Calculated properties

* hexagonal ReB2: MACE-MPA-0 (a learned potential that was trained on PBE), at its own relaxed structure and not DFT's cell volume per atom 9 A^3/atom [experiment: volume 9.08 Å³/atom (diffraction)]
* CoLuC2 (#38): r2SCAN+rVV10 cell volume per atom 11 A^3/atom